Crystal & Space group & System & Functional & Cell volume per atom [A^3/atom] & experimental value \\
\hline
LaIn2Sn & P4/mmm & - & r²SCAN & 27.3 & - \\
Hg3SeTe2 & C2221 & - & Stillinger-Weber (force field) & 31.8 & - \\
ordered Ba0.5Ca0.5HfO3 & P4mm & - & vdW-DF-cx & 14.2 & - \\
V6Mn2Fe9B5 & Cm & - & GGA-PBE & 10.3 & - \\
LaFe9Si4 & I4/mcm & - & GGA-PBE & 12.7 & - \\
FeCoPdNi & Pmmm & +3% uniaxial strain along [010] & GGA-PBEsol & 11.9 & - \\
NiSi2 & Fm-3m & +1% uniaxial strain along [111] & GFN1-xTB (tight binding) & 15.0 & unstrained NiSi2 (Fm-3m): volume 13.17 Å³/atom (diffraction) \\
TiSn3Se8 & P2/m & +1.5% biaxial strain in the (100) plane & PBE+D3(BJ) & 24.6 & - \\